| formula | theory | volumetric mass density [g/cm3] | mean nearest-neighbour distance [angstrom] | cell length a [angstrom] | cell parameter along the b axis [angstrom] | lattice constant c [angstrom] | avg. NN distance at the Nb site (12 neighbors) [angstrom] | measured |
|---|---|---|---|---|---|---|---|---|
| delta-NbNi3 | DFT (PBEsol) | 9.401 | 2.496 | 4.194 | 5.043 | 4.492 | 2.573 | a = 4.26, b = 5.116, c = 4.565 Å (diffraction, on the paper's own axes) |